Simulation summary

[DFT (PBE)] chlorargyrite (AgCl), uniaxial ε_[001] = +1.6%, ε_⊥ = 0: lowest zone-center optical phonon frequency (negative if imaginary) = 71.62 cm-1, orientationally averaged electronic relative permittivity ε_r,∞ = 4.896, polarization-averaged long-wavelength refractive index = 2.213, birefringence (n_e − n_o) = -0.027 [measured: unstrained AgCl (Fm-3m): refractive index = 1.9803 (at 10000 nm, 297.05 K); unstrained AgCl (NaCl type, Fm-3m): electronic permittivity = 4 (infrared reflectivity oscillator fit)]
[PET-OMAD-S (machine-learned potential)] WMo (Cmmm): lowest zone-center optical phonon frequency (negative if imaginary) = 151.8 cm-1
[PET-OMat-S (machine-learned potential)] ordered MgSi0.25Ge0.75 (#38): lowest zone-center optical phonon frequency (negative if imaginary) = 36.82 cm-1
[DFT (PBEsol)] GeO2 (#181), using the TiO2 cell parameters: lowest zone-center optical phonon frequency (negative if imaginary) = 89.45 cm-1
[MACE-MPA-0 (machine-learned potential)] Ta3CaBa2O9 (#123): lowest zone-center optical phonon frequency (negative if imaginary) = -110.0 cm-1
[MACE-MPA-0 (machine-learned potential)] HfLa2BaO6 (#155): lowest zone-center optical phonon frequency (negative if imaginary) = -249.6 cm-1
[DFT (PBE)] MgKAs (#129): lowest zone-center optical phonon frequency (negative if imaginary) = 97.61 cm-1
[PET-OMAD-S (machine-learned potential)] WTe2, ultrathin sheet, strained -0.5% along both in-plane axes: lowest zone-center optical phonon frequency (negative if imaginary) = 120.1 cm-1
[DFT (r2SCAN)] L12 PtNi3 (Pm-3m), at 8 GPa: lowest zone-center optical phonon frequency (negative if imaginary) = 163.6 cm-1
[SevenNet-l3i5 (machine-learned potential)] KCaZrTaO6 (F-43m): lowest zone-center optical phonon frequency (negative if imaginary) = -164.3 cm-1
[PET-OMat-S (machine-learned potential)] Pd2ZrSrP2 (#160): lowest zone-center optical phonon frequency (negative if imaginary) = 27.88 cm-1
[DFT (r2SCAN)] cubic perovskite ZnRbF3: lowest zone-center optical phonon frequency (negative if imaginary) = 124.4 cm-1, orientationally averaged electronic relative permittivity ε_r,∞ = 2.397, polarization-averaged long-wavelength refractive index = 1.548, birefringence (n_e − n_o) = 0.000 [measured: refractive index = 1.508 (powder, at 589 nm, grain immersion)]
[DFT (PBE)] SrGaGeH (P3m1), -1% biaxial strain in the (10-10) plane: lowest zone-center optical phonon frequency (negative if imaginary) = 111.2 cm-1
[DFT (PBEsol)] ordered Ga0.5Al0.5N (#160), uniaxial strain ε = +0.75% along [11-20]: lowest zone-center optical phonon frequency (negative if imaginary) = 175.0 cm-1, orientationally averaged electronic relative permittivity ε_r,∞ = 5.197 [measured: Ga0.5Al0.5N (alloy, P63mc): electronic permittivity = 4.4 (film, in the basal plane, infrared ellipsometry)]
[DFT (PBE)] PbTlI3 (#221), 4 GPa: lowest zone-center optical phonon frequency (negative if imaginary) = -44.54 cm-1
[PET-MAD-S 1.6 (machine-learned potential)] L12 Ir3Ta (#221): lowest zone-center optical phonon frequency (negative if imaginary) = 134.4 cm-1
[SevenNet-l3i5 (machine-learned potential)] RuOS (#31): lowest zone-center optical phonon frequency (negative if imaginary) = 123.2 cm-1
[MACE-MPA-0+D3(BJ) (machine-learned potential)] In3GaAlAs5 (R3m): lowest zone-center optical phonon frequency (negative if imaginary) = 31.13 cm-1
[MACE-MPA-0 (machine-learned potential)] NbTaY2O8 (#5), uniaxial ε_[001] = +1.5%, ε_⊥ = 0: lowest zone-center optical phonon frequency (negative if imaginary) = 102.8 cm-1
[revPBE+D3(BJ)+U] delafossite CuLaO2 (#166): lowest zone-center optical phonon frequency (negative if imaginary) = 109.0 cm-1
[DFT (PBE)] GaPtMn (#216) (remark: not the ground state): lowest zone-center optical phonon frequency (negative if imaginary) = 153.6 cm-1
[MACE-MPA-0 (machine-learned potential)] TiZr2Mo2N5 (#166): lowest zone-center optical phonon frequency (negative if imaginary) = 52.26 cm-1
[PET-OMAD-S (machine-learned potential)] Al2InN2As (#44): lowest zone-center optical phonon frequency (negative if imaginary) = 96.83 cm-1
[DFT (LDA)] AlGaInP3 (#44): lowest zone-center optical phonon frequency (negative if imaginary) = 76.95 cm-1
[PET-OMat-S (machine-learned potential)] MoNiGe4 (R-3m): lowest zone-center optical phonon frequency (negative if imaginary) = 85.04 cm-1
[SevenNet-0 (machine-learned potential)] CdGeSi2O7 (#5): lowest zone-center optical phonon frequency (negative if imaginary) = 37.20 cm-1
[PET-OMAD-S (machine-learned potential)] Ti2TaRu3 (Cmmm): lowest zone-center optical phonon frequency (negative if imaginary) = 91.23 cm-1
[DFT (PBE)] NbP (I41md), +3% uniaxial strain along [001]: lowest zone-center optical phonon frequency (negative if imaginary) = 176.0 cm-1
[DFT (PBEsol)] MoZrN2 (#123): lowest zone-center optical phonon frequency (negative if imaginary) = -117.8 cm-1
[DFT (r2SCAN)] tetragonal BaTiO3 (P4mm): lowest zone-center optical phonon frequency (negative if imaginary) = -127.6 cm-1, orientationally averaged electronic relative permittivity ε_r,∞ = 5.460, polarization-averaged long-wavelength refractive index = 2.337, birefringence (n_e − n_o) = -0.152 [measured: electronic permittivity = 5.76 (square of refractive index), refractive index = 2.4 (average), size of the birefringence = 0.055 (tetragonal, single crystal, at 589 nm, 298 K, optically negative, nc < na)]
[DFT (LDA)] GaYN2 (#141): lowest zone-center optical phonon frequency (negative if imaginary) = -247.0 cm-1
[DFT (PBE)] rock-salt MgS (Fm-3m), +5.4% shear strain between [001] and [110]: lowest zone-center optical phonon frequency (negative if imaginary) = 222.4 cm-1, orientationally averaged electronic relative permittivity ε_r,∞ = 5.430, polarization-averaged long-wavelength refractive index = 2.330 [measured: unstrained MgS (B1, Fm-3m): refractive index = 2.271 (at 589 nm); unstrained MgS (rock salt, Fm-3m): electronic permittivity = 5.1]